First-principles data

With optB88-vdW, we obtain for β-oxygen (P = 1.5 GPa) a volume of 13.0 Å³/atom.
With GGA-PBEsol, we obtain for SiC (silicon carbide) (P3m1) a volume of 10.3 Å³/atom. When SiC (24-layer polytype, R3m) is measured, the volume is 10.37 Å³/atom (diffraction).